DFT results

According to optB88-vdW, a slab cut parallel to the (11-20) plane of BeSiP2 (about 11 Å thick (on the ordered crystal's own axes)) has a calculated energy gap of 0.25 eV.
At the PBE level, the (0001) face of hexagonal close-packed Pb (8.9 Å film) shows a calculated energy gap of 0.00 eV. In experiments on bulk Pb (Fm-3m), the band gap is 0 eV (a metal, no gap).
At the LDA level, SnPb2GeSe4 (P4/mmm) shows a calculated energy gap of 0.00 eV.
According to PBE, GeSiO4 (P2_1) has a calculated energy gap of 3.72 eV.
According to HSE06@PBE, Al5GaSb5As (Pmm2) has a calculated energy gap of 1.30 eV.
At the PBEsol level, the (100) surface of Ag2S (Cmcm) (7.0 Å film) shows a calculated energy gap of 0.70 eV. As measured, bulk Ag2S (α, monoclinic) has a band gap of 1.0 eV (298 K, approximate value).
At the PBE level, the (11-20) face of AlInMgO4 (R3m) (6.6 Å film) shows a calculated energy gap of 1.81 eV.
According to HSE06, GaN (C2/m) has a calculated energy gap of 1.83 eV. In the lab, GaN (wurtzite, P63mc) shows a band gap of 3.42 eV.
According to HSE06@PBE, the (110) face of 3C-AlN (13.8 Å film) has a calculated energy gap of 4.07 eV. When bulk AlN (zinc blende, F-43m) is measured, the band gap is 5.34 eV (indirect).
According to HSE06@PBE, the (10-10) face of ZnO (11.4 Å film) has a calculated energy gap of 2.51 eV. In the lab, bulk ZnO (P63mc) shows a band gap of 3.2 eV (300 K).
According to PW91, Ni2GeSi (P2_1) has a calculated energy gap of 0.00 eV.
At the HSE06@PBE level, the (100) face of Ga5P4As (Imm2) (3.9 Å film) shows a calculated energy gap of 2.54 eV. Experiment gives bulk GaP0.8As0.2 (alloy, F-43m) a band gap of 2.06 eV (polycrystal, indirect, photovoltaic and luminescence).
At the HSE06@PBE level, a two-dimensional (2D) nanosheet of 3R-MoS2 (R3m) (3 layers) (remark: doubtful: the step to a band edge, which was taken from another method's bands, may not hold here) shows a calculated energy gap of 1.62 eV.
At the PBE level, K3CsSe6 (Cm) shows a calculated energy gap of 0.72 eV.
At the HSE06@PBE level, a two-dimensional (2D) nanosheet of beta-GaSe (P6_3/mmc) (3 layers) shows a calculated energy gap of 2.00 eV. Experiment gives GaSe (P63/mmc) a band gap of 3.5 eV (film, doped, 1 layer, 77 K, scanning tunnelling spectroscopy).
According to PBE, the (100) face of PdPtF8 (C2) (10.1 Å film) has a calculated energy gap of 0.00 eV.
At the PBE level, the (100) surface of Co2NiSi6 (I4/mmm) (7.6 Å film) shows a calculated energy gap of 0.00 eV.
According to PBEsol, the (110) face of cubic CdS (F-43m) (10.4 Å film) has a calculated energy gap of 1.55 eV. In experiments on bulk CdS (sphalerite, F-43m), the band gap is 2.42 eV (298 K).
At the PBE+D3(BJ) level, a two-dimensional (2D) nanosheet of Bi2BrI5 (Cm) (2 layers) shows a calculated energy gap of 2.35 eV.
At the HSE06 level, the (110) face of GaAs (6.0 Å film) shows a calculated energy gap of 0.79 eV. Measurements on bulk GaAs (F-43m) find a band gap of 1.42 eV (298 K, direct).
According to HSE06+D3(BJ), the (100) surface of SnSiO4 (Pmn21) (7.5 Å film) (remark: doubtful: the cell's symmetry or starting geometry may have kept it from a lower structure) has a calculated energy gap of 1.94 eV.
At the r2SCAN+rVV10 level, Ga2InSb3 (I-4m2) (remark: doubtful: the gap is so narrow that the bands may be crossed or inverted) shows a calculated energy gap of 0.10 eV.
According to PBE+D3(BJ), α-NaS (P-62m) has a calculated energy gap of 0.85 eV.
At the PBE+D3(BJ) level, a two-dimensional (2D) nanosheet of TaHfSe4 (C2/m) (4 layers) shows a calculated energy gap of 0.00 eV.
According to HSE03, Si3Ge (P-4m2) has a calculated energy gap of 0.76 eV.
According to HSE06@PBE, the (10-11) face of Cd2SrAs2 (P-3m1) (3.4 Å film) has a calculated energy gap of 1.38 eV.
According to HSEsol, rutile SnO2 has a calculated energy gap of 2.67 eV. Experimentally, it has a band gap of 3.6 eV (tetragonal).
At the PBE level, the (11-20) face of W2Ti (P-3m1) (4.4 Å film) shows a calculated energy gap of 0.00 eV.
At the HSE06@PBE level, tetradymite-type Bi2Se2Te shows a calculated energy gap of 0.95 eV. Experimentally, Bi2Se2Te (alloy, R-3m) has a band gap of 0.25 eV (ARPES at 10-80 K).
According to HSE06@PBE, Cd3F2Br3Cl (Fmm2) has a calculated energy gap of 3.21 eV.
At the PBE+rVV10L level, Al4P3As (I2_12_12_1) shows a calculated energy gap of 1.47 eV.
At the HSE06@PBE level, the (11-20) surface of ilmenite-type MgGeO3 (R-3) (4.9 Å film) shows a calculated energy gap of 4.48 eV. When bulk MgGeO3 (Pbca) is measured, the optical gap is 5.68 eV (polycrystal, 295 K, diffuse reflectance).